formula & symmetry & case & experiment & theory & remark & result \\
\hline
Y$_3$TlZnP$_4$ & P$\bar{4}$3m & at p = 2 GPa & - & DFT-LDA & - & calculated lowest direct bandgap 1.499 eV \\
GaAs & - & uniaxial strain ε = -0.8% along [110] & - & bond-order (force field) & - & strain energy E$_s$ 0.492 meV atom⁻¹; applied uniaxial stress (σ > 0 for tension) -0.868 GPa \\
orthorhombic BCo2HoSi & Cmcm & - & - & DFT (PBE) & - & V/N 13.4 Å3/atom \\
W$_3$ZrS$_4$Se$_4$ & P$\bar{6}$m2 & (0001) plane strained biaxially by -1.2% & - & DFT (PBEsol) & - & calculated band gap 0.00 eV \\
Ca$_2$TiMnO$_6$ & P4/mmm & - & - & PET-OMat-S (machine-learned potential) & - & bulk modulus K 163 GPa \\
NiAs-type MoN & P6$_3$/mmc & under +4.5% shear between [0001] and [11$\bar{2}$0] & - & PW91 & - & DOS near E$_F$ (about ±0.2 eV) 0.494 states/eV per atom; average electron speed at the Fermi level 6.526 10⁵ m/s; strain energy E$_s$ 16.77 meV atom⁻¹; shearing stress (τ) 11.78 GPa \\
Ru$_4$HfTiSi$_4$ & P4/mmm & - & - & BLYP & - & calculated band gap 0.00 eV \\
Hf$_2$Nb$_2$VC$_5$ & R3m & - & - & PET-MAD-S 1.6 (machine-learned potential) & - & enthalpy of formation -0.83 eV/atom \\
CaSO$_4$ & F$\bar{4}$3m & - & - & DFT (PBE) & doubtful & hole effective mass m$_h$* harmonically averaged over directions 4.103 m_0 \\
α-V2O5 & Pmmn & +1.5% biaxial strain in the (100) plane & unstrained V2O5 (Pmmn): volume = 12.65 Å³/atom (diffraction) & r2SCAN meta-GGA & - & V/N 12.8 Å3/atom \\
MgSiP2 & Pna21 & - & MgSiP2 (I-42d): volume = 20.65 Å³/atom (diffraction) & PET-OMAD-S (machine-learned potential) & - & V/N 20.9 Å3/atom \\
BiSbSe$_2$Te & R3m & - & - & PBE+D3(BJ) & - & G$_H$ 25.36 GPa; E$_{Hill}$ 62.95 GPa; C$_{11}$ 86.89 GPa; C$_{12}$ 22.18 GPa; C$_{13}$ 26.80 GPa; C$_{33}$ 49.57 GPa \\
LaSc$_2$LuO$_6$ & R32 & - & - & DFT (PBE) & - & hole effective mass m$_h$* harmonically averaged over directions 0.812 m_0 \\
Co2Ag3Cu11 & P3m1 & - & - & MACE-MPA-0 (machine-learned potential) & - & frequency of the lowest Γ-point optical mode (negative values denote imaginary frequencies) 18.58 1/cm \\
HfTi$_2$Si$_3$ & Cmmm & at p = 8 GPa & - & DFT (PBEsol) & doubtful & DOS near E$_F$ (about ±0.2 eV) 0.474 states/eV per atom \\
Co & Im$\bar{3}$m & - & a = 2.827 Å (bcc); Co (α, hexagonal, P63/mmc): density = 8.9 g/cm³ & DFT (PBEsol) & - & mass density 9.255 g/cm³; avg. NN distance r$_{NN}$ 2.395 angstrom; lattice constant a 2.765 angstrom; mean Co-site bond distance (CN = 8) 2.395 angstrom \\
CoPd$_2$NiGe$_4$ & Pm & uniaxial strain ε = +0.75% along [001] & - & optB88-vdW & - & DOS near E$_F$ (about ±0.2 eV) 0.316 states/eV per atom \\
TaMoW$_2$ & F$\bar{4}$3m & at the lattice parameters of TaNbW$_2$ & - & SevenNet-0 (machine-learned potential) & without LO-TO splitting & ω$_{max}$(Γ) 118 1/cm \\
zinc-blende HfC & F-43m & - & HfC (Fm-3m): bulk modulus = 241 GPa (298 K) & DFT-LDA & - & bulk modulus K 173 GPa \\
Co2IrAg & Pmm2 & - & - & MACE-MPA-0 (machine-learned potential) & without LO-TO splitting & ω$_{max}$(Γ) 209 1/cm \\
AlB$_2$P$_2$Sb & P3m1 & - & - & r2SCAN meta-GGA & - & calculated band gap 0.61 eV \\
wurtzite MgO & - & under +3% shear between [11$\bar{2}$0] and [1$\bar{1}$00] & unstrained MgO (rocksalt, Fm-3m): band gap = 7.77 eV (300 K) & PW91 & - & calculated band gap 3.52 eV \\
CdMnCl4 & - & sheet, +1% uniaxial strain in its plane, at right angles to a shortest lattice vector & - & HSE06 hybrid DFT & - & highest spin moment of any atom 4.571 Bohr magnetons \\
Ga$_2$B$_3$N$_4$P & Imm2 & - & - & PET-OMat-S+D3(BJ) (machine-learned potential) & - & G$_H$ 160.2 GPa; E$_{Hill}$ 387.6 GPa; ν (Hill average) 0.210; theoretical Vickers hardness (H$_v$, empirical model) 24.18 GPa; longitudinal sound velocity v$_l$ (polycrystalline) 9.580 km s⁻¹; speed of sound (shear waves, polycrystal) 5.803 km s⁻¹ \\